DFT results

La3Mg3IrPd2 [P-62m] by DFT-r2SCAN -> volume 23.6 Å³ per atom
LiBaHg₂F₈ [No. 2] by DFT-r2SCAN -> volume 15.6 Å³ per atom
Li2Ba2ThS5 [C2/m] by r²SCAN+rVV10 -> volume 24.7 Å³ per atom
Ta₃In [No. 123] by DFT-r2SCAN -> volume 18.7 Å³ per atom
Sc₁₄HfIn [No. 123] by DFT-r2SCAN -> volume 24.5 Å³ per atom
GdCr₂Al₂₀ [No. 227] by DFT-r2SCAN -> volume 16.1 Å³ per atom [lab value: volume = 16.43 Å³/atom (293 K, diffraction)]
AuZn₂Ga [No. 11] by DFT-r2SCAN -> volume 16.6 Å³ per atom
Cu₃Ag₂Al₈ [No. 65] by DFT-r2SCAN -> volume 16.1 Å³ per atom
ThICl [No. 11] by r²SCAN+rVV10 -> volume 31.8 Å³ per atom
La₃Au₄Si₄ [No. 71] by DFT-r2SCAN -> volume 21.2 Å³ per atom
Ba₅PuN₄F₂ [No. 38] by DFT-r2SCAN -> volume 23.0 Å³ per atom
Sr₂RuIrO₆ [No. 148] by DFT-r2SCAN -> volume 12.2 Å³ per atom